Calculated properties

Formula; Symmetry; System; Functional; Remark; Result; lab value
RuNiCu; I4mm; -; MACE-MPA-0 (machine-learned potential); -; volume 12.3 Å³/atom; -
CuInSb; I4mm; -; rev-vdW-DF2; -; heat of formation 0.15 eV per atom; -
In₂AsP; P-4m2; -; PBE+D3(BJ); -; volume 27.1 Å³/atom; -
InGaS₂; P-6m2; +2.25% biaxial strain in the (0001) plane, other dimensions held; PET-OMat-S+D3(BJ) (machine-learned potential); -; "energy relative to the unstrained structure 8.126 meV atom⁻¹; avg. in-plane stress (+ = tension) 2.380 GPa"; -
TiTa; P-3m1; -; GGA-PBE; -; heat of formation 0.16 eV per atom; -
ScZnAlO₄; R3m; -2.4% biaxial strain in the (0001) plane; r²SCAN; -; conduction-band effective mass 0.45 m0; -
YRu₃SnSi; P-6m2; +3.6% biaxial strain in the (0001) plane; PBE+SOC; doubtful; electronic DOS in a window of about ±0.2 eV centered on the Fermi energy 1.083 states/eV per atom; -
Mg₂TiSnO₆; R3; -3.6% biaxial strain in the (10-10) plane, other dimensions held; PET-MAD-S 1.6 (machine-learned potential); -; "energy relative to the unstrained structure 35.33 meV atom⁻¹; avg. in-plane stress (+ = tension) -15.86 GPa"; -
MgZn₅O₆; P3m1; +1% uniaxial strain along [1-100]; GGA-PBEsol; doubtful; uniaxial normal stress (compression negative) 1.157 GPa; -
Sn2GeSiO8; P2/m; +2.25% biaxial strain in the (001) plane, other dimensions held; GGA-PBE; doubtful; energy relative to the unstrained structure 15.78 meV atom⁻¹; -
Ta₂S₅; I4/mmm; -; PET-OMAD-S (machine-learned potential); without LO-TO splitting; highest optical phonon frequency at Γ 528 cm⁻¹; -
In₃Ga₂P₅; R3m; -; PET-OMat-S (machine-learned potential); -; "G_Hill 35.73 GPa; isotropic Young's modulus in the Voigt–Reuss–Hill (VRH) scheme 90.28 GPa; elastic stiffness c11 115.1 GPa; elastic stiffness c12 39.14 GPa; elastic stiffness c13 32.74 GPa; elastic stiffness c33 133.3 GPa"; -
Cs₂SnGeI₆; P4/m; -1% uniaxial strain along [100]; GGA-PBEsol; -; calculated direct gap Eg,dir 0.148 eV; Cs2SnGeI6 (alloy, R3m): band gap 1.5 eV (film, optical absorption)
Tb₂BiO₂; I4/mmm; +1.5% biaxial strain in the (100) plane; WC; -; magnetization M 2.37 μ_B/atom; -
Mg₂ZnO₃; P-3m1; -; GW (G0W0 from PBE); -; calculated direct gap Eg,dir 4.954 eV; -
In₆S₂Se₃Te₄; Cm; -; PBE+D3; doubtful: the gap is so narrow that the bands may be crossed or inverted; calculated E_gap 0.05 eV; -
Hf₂ZrSnO₈; C2/m; -; LDA (VWN); doubtful; directional harmonic mean hole mass ⟨1/mh*⟩⁻¹ 0.896 m0; -
Ti₂W₂AlC₃; P3m1; -2% uniaxial strain along [0001]; GGA-PBE; -; "electronic DOS in a window of about ±0.4 eV centered on the Fermi energy 0.292 states/eV per atom; energy relative to the unstrained structure 4.751 meV atom⁻¹; uniaxial normal stress (compression negative) -6.189 GPa"; -
In₄Ga₃N₃Sb₄; Cm; at 1.5 GPa; DFT-LDA; -; volume 21.8 Å³/atom; -
Hg2STe; P-4m2; +1.5% uniaxial strain along [001], other dimensions held; r2SCAN+rVV10; -; "energy relative to the unstrained structure 1.141 meV atom⁻¹; uniaxial normal stress (compression negative) 0.865 GPa"; -
NbReS4; -; sheet; GGA-PBEsol; -; electron affinity (EA) 4.42 eV; -
TaTiSi2; R-3m; -3% biaxial strain in the (0001) plane; GGA-PBE; -; "electronic DOS in a window of about ±0.2 eV centered on the Fermi energy 0.544 states/eV per atom; average electron speed at the Fermi level 4.331 10⁵ m/s"; -
InCu3O2; P2; -; GGA-PBE; -; volume 16.2 Å³/atom; -
SiO₂; Imma; +0.8% biaxial strain in the (100) plane; revPBE+D3(BJ); -; conduction-band effective mass 0.61 m0; SiO2 (amorphous): electron mass 0.5 m_e (film, tunnelling effective mass, thermally grown thin oxide, Fowler-Nordheim tunnelling)
InCuSnBi; P3m1; -; LAK; -; electronic DOS in a window of about ±0.2 eV centered on the Fermi energy 0.488 states/eV per atom; -
Ag5NiSn2; Pmm2; +2.25% shear strain between [001] and [010]; SevenNet-l3i5 (machine-learned potential); -; "energy relative to the unstrained structure 0.412 meV atom⁻¹; shear component of the stress tensor 0.329 GPa"; -
ZnGe₂HfO₅; P3m1; -; rVV10; -; compression modulus 51 GPa; -
RbTaF₃; Pm-3m; -; PBE+rVV10L; doubtful: a missing or small moment may come from starting with too little spin, or none; electronic DOS in a window of about ±0.4 eV centered on the Fermi energy 0.973 states/eV per atom; -
hexagonal diamond Si; -; -; GGA-PBE; -; volume 20.4 Å³/atom; Si (Fd-3m): volume 20.02 Å³/atom (300 K, diffraction)
ZnSiN₂; R3m; +1.5% biaxial strain in the (0001) plane; GGA-PBE; -; "unit cell dimension a 3.132 Å; lattice constant c 15.58 Å; volumetric mass density 4.573 g/cm³; average nearest-neighbor distance 1.801 Å; min. Si–1NN distance 1.663 Å; longest Si bond length in the first coordination shell 1.663 Å"; -
ZrSn₃Se₈; P-3m1; +1.5% biaxial strain in the (0001) plane; r²SCAN; -; directional harmonic mean hole mass ⟨1/mh*⟩⁻¹ 0.470 m0; -
BiSbSeTe₂; -; two-dimensional crystal; GGA-PBEsol; -; electron affinity (EA) 4.62 eV; -